C4H10NO5Re (Pca21): theory against experiment

### Volume
| source | value | notes |
|---|---|---|
| HSE06+D3 | 9.455 Å³/atom | calculated |
| rVV10 | 9.264 Å³/atom | calculated |
| r2SCAN+D3(BJ) | 9.163 Å³/atom | calculated |
| MACE-MPA-0+D3(BJ) (machine-learned potential) | 9.84 Å³/atom | calculated |
| measured | 9.40 Å³/atom | 100 K, diffraction |